DFT results

InZnGaAl2 [No. 107] / DFT (PBEsol) / density of states within about 0.2 eV of the Fermi level: 0.363 states/eV per atom / Drude plasma energy (mean over directions): 7.491 eV / Drude plasma energy (in the basal plane): 8.057 eV / Drude plasma energy (along c): 6.206 eV / resistivity times mean free path, ρλ (mean over directions): 10.28 10⁻¹⁶ Ω m² / resistivity times mean free path, ρλ (in the basal plane): 9.218 10⁻¹⁶ Ω m²
GaAl2BAs4 [P3m1] / DFT (PBEsol) (remark: doubtful: the gap is so narrow that the bands may be crossed or inverted) / computed band gap: 0.06 eV
Rb3AsSe4 [No. 217] / BEEF-vdW / hole mass (harmonic mean over directions): 1.704 m_e / elastic constant C11: 26.20 GPa / elastic constant C12: 4.93 GPa / elastic constant C44: -2.29 GPa
ScAgHfS4 [No. 74] / r2SCAN meta-GGA / formation energy: -1.65 eV per atom
CsCl3 [No. 166] / DFT (PBEsol) / static dielectric constant: 8.9
chalcopyrite AgAlSe2 [I-42d], at 1 GPa / HSE06 hybrid DFT / computed smallest direct gap: 2.361 eV [observed: AgAlSe2 (I-42d) at ambient pressure: band gap = 2.55 eV]
Lu10CuAu [No. 139] / PET-OMat-S (machine-learned potential) / volume: 26.7 Å³ per atom
ordered YPdCd0.5Hg0.5Ge2 [No. 21] / PET-OMat-S (machine-learned potential) / volume: 20.1 Å³ per atom
Sr6N2BiSb [No. 225] / PET-OMAD-S (machine-learned potential) / transverse speed of sound in a polycrystal: 2.850 km/s / elastic Debye temperature: 310.0 K
ordered Mg0.4Cd0.6S0.6Te0.4 [No. 160] / DFT (PBEsol) / lowest optical phonon at the zone centre (negative if imaginary): 23.60 cm⁻¹
ordered In0.2Ga0.4Al0.4As [No. 8] / DFT (PBEsol) / computed smallest direct gap: 0.673 eV
Ba2SrAs2 [No. 164], +1.5% biaxial strain in the (0001) plane / AM05 (remark: without LO-TO splitting) / highest zone-center phonon frequency: 139 cm⁻¹
La6MoO12 [No. 148], +1.5% biaxial strain in the (10-10) plane / MACE-MPA-0 (machine-learned potential) / volume: 16.5 Å³ per atom
Pb3SnS2Se2 [Cmmm], at 2 GPa / optPBE-vdW (remark: without LO-TO splitting) / highest zone-center phonon frequency: 218 cm⁻¹
HfSnS3Te [No. 156] / HSE06+D3(BJ) / volume: 23.6 Å³ per atom
ordered In0.25Al0.25Ga0.5As [No. 38] / r2SCAN+D4 / computed band gap: 0.90 eV
TlPbFCl2 [P21/m] / rev-vdW-DF2 / computed smallest direct gap: 3.255 eV
Li2TeIBr5 [No. 8] / HSE06+D3 / computed band gap: 2.79 eV
K2TlAsI6 [No. 146] / r2SCAN+D4 / formation energy: -1.08 eV per atom
1T-NbTe2 [No. 164] / rev-vdW-DF2 (remark: without LO-TO splitting) / highest zone-center phonon frequency: 252 cm⁻¹ [observed: NbTe2 (monoclinic distorted 1T, C2/m): highest zone-centre phonon = 254.1 cm⁻¹ (Raman spectroscopy)]
CuSeO3 [No. 11] / MACE-MPA-0 (machine-learned potential) (remark: without LO-TO splitting) / highest zone-center phonon frequency: 755 cm⁻¹
Ti2MoCu [P4/mmm] / EAM (force field) (remark: doubtful: it relaxed to a cell whose proportions differ from the given one's by over 8%; without LO-TO splitting) / highest zone-center phonon frequency: 250 cm⁻¹
Rb2TeCl4I2 [No. 87] / LAK (remark: doubtful: it includes the strain energy of another functional's geometry) / formation energy: -1.37 eV per atom
Sr2P2O2S3 [No. 12] / optB86b-vdW / computed band gap: 0.95 eV